Calculated properties

HSE run on Hf2Sn [I4/mmm], +1.5% biaxial strain in the (001) plane finished: average volume per atom = 22.2 A^3/atom
GGA-PBEsol run on Pt3ZnPbSb [Amm2] finished: average volume per atom = 19.4 A^3/atom
SevenNet-l3i5 (machine-learned potential) run on SrPbNb₄O₁₂ [No. 10] finished: average volume per atom = 14.1 A^3/atom
r2SCAN+rVV10 run on Sn₄S₆SeTe [No. 156] finished: average volume per atom = 24.6 A^3/atom
HSE run on Rh₂CoCuAl₄ [No. 166] finished: average volume per atom = 12.7 A^3/atom
SevenNet-l3i5 (machine-learned potential) run on TiNb₂Ru₄Al [No. 160], ordering with R3m symmetry, 25% of pairs unlike finished: average volume per atom = 15.2 A^3/atom
GGA-PBEsol run on Co5Si3 [Cmmm] finished: average volume per atom = 10.3 A^3/atom
DFT-LDA run on MgS₂ [No. 166] finished: average volume per atom = 20.1 A^3/atom
PET-OMat-S (machine-learned potential) run on Hf₂Ti₂N [No. 65] finished: average volume per atom = 16.6 A^3/atom
GGA-PBEsol run on YSiO [No. 166] finished: average volume per atom = 16.8 A^3/atom
DFT-LDA run on TiPt2Ni [I4/mmm] finished: average volume per atom = 13.4 A^3/atom
r²SCAN run on GaBP₂ [No. 156], (112̄0) in-plane biaxial strain of +0.8% finished: average volume per atom = 16.0 A^3/atom
GFN1-xTB (tight binding) run on BP [No. 136] finished: average volume per atom = 12.7 A^3/atom; vs experimental value: BP (F-43m): volume = 11.77 Å³/atom (diffraction)
r²SCAN run on Ir2Ni12CuAg [Cmmm] finished: average volume per atom = 11.6 A^3/atom
rVV10 run on CFN [No. 107], at 4 gigapascals finished: average volume per atom = 12.8 A^3/atom
r²SCAN run on InB₃NP₃ [No. 6] finished: average volume per atom = 13.4 A^3/atom
GGA-PBEsol run on Ag₉InSn₂ [No. 187], (0001) in-plane biaxial strain of +1.5% finished: average volume per atom = 18.9 A^3/atom
r2SCAN+rVV10 run on AuRh₇ [No. 225] finished: average volume per atom = 14.0 A^3/atom
PET-OMat-S (machine-learned potential) run on LaY₂ScP₄ [No. 10] finished: average volume per atom = 23.1 A^3/atom
r²SCAN run on TaNb₃As₂N₂ [No. 8], at 4.5 gigapascals finished: average volume per atom = 13.8 A^3/atom
MACE-MPA-0 (machine-learned potential) run on Ir₈Ni [No. 139], at 15 gigapascals finished: average volume per atom = 13.6 A^3/atom
GGA-PBEsol run on Mg2Pd5Ag3Au2 [Cm], at 2.5 GPa finished: average volume per atom = 15.5 A^3/atom
GGA-PBEsol run on brookite TiO2 [Pbca] finished: average volume per atom = 10.7 A^3/atom; vs experimental value: volume = 10.72 Å³/atom (diffraction)
MACE-MPA-0 (machine-learned potential) run on Ga₂SiO₅ [No. 62], at 3 gigapascals finished: average volume per atom = 11.4 A^3/atom